Calculated properties

crystal  symmetry  observed  functional  remark  result
Cu2 Ga1 Sr1  R-3m  volume = 20.96 Å³/atom (diffraction)  PBEsol  -  atomic volume 20.2 Å^3/atom
Li2CaZrS4  C2  -  r2SCAN  -  atomic volume 19.7 Å^3/atom
Ba2NbSbO6  R3  -  r2SCAN+rVV10  -  magnetic moment per atom 0.00 Bohr magnetons per atom
Li6 Mo1 N4  P42/nmc  -  r2SCAN  -  ρ 3.00 g/cc; formation energy ΔEcp relative to the most competing phases -220 meV atom⁻¹; crystal binding energy relative to isolated atoms 3.98 eV/atom
Cd3 Hg1 Se2 Te2  C2/m  -  r2SCAN  -  magnetic moment per atom 0.00 Bohr magnetons per atom
Bi2 I9 Tl3  P-3m1  -  r2SCAN+rVV10  -  atomic volume 44.8 Å^3/atom
O2 Pr2 Te1  I4/mmm  -  r2SCAN  4f levels left out  computed minimum direct band gap 2.63 eV
moncheite (PtTe2)  -  -  optB86b-vdW  -  magnetic moment per atom 0.00 Bohr magnetons per atom
Ba2 Pt3  Cmce  -  r2SCAN+rVV10  -  atomic volume 24.8 Å^3/atom
S4 Th1 Yb2  I-42d  -  r2SCAN  -  formation energy per atom -2.35 eV/atom
H2 Rb1 S2 Tl1  Pm  -  DD-r2SCANH with spin-orbit coupling  -  difference between the lowest direct and fundamental band gaps (E_dir − Eg) in DD-r2SCANH 0.55 eV
H1 Ni1 Si1 Zr1  P3m1  -  r2SCAN  -  r2SCAN square-wire resistivity ρ (w = 8 nm, T = 300 K) 57.6 uOhm cm
O3 Se1 Tl2  P63  -  r2SCAN+rVV10  -  magnetic moment per atom 0.00 Bohr magnetons per atom
Ca2AgSbTe4  Cmmm  -  rev-vdW-DF2  -  computed energy band gap 0.00 eV
B1 Cl2 Sc2  P-3m1  -  r2SCAN+rVV10  -  atomic volume 19.1 Å^3/atom
Ca2 Cd1 P2  Cmc21  -  a calculation of effective masses (r2SCAN on HSE06's structure, without spin-orbit coupling)  -  minimum eigenvalue of the hole effective-mass tensor 0.24 m0; maximum eigenvalue of the hole effective-mass tensor 1.59 m0; energy separation to the next band at the valence band maximum 0.16 eV; smallest vertical gap to the next band up among states near the conduction band edge 0.00 eV; minimum splitting between the top two valence bands near the VBM 0.10 eV; larger of the average electron and hole effective masses in r2SCAN 0.51 m0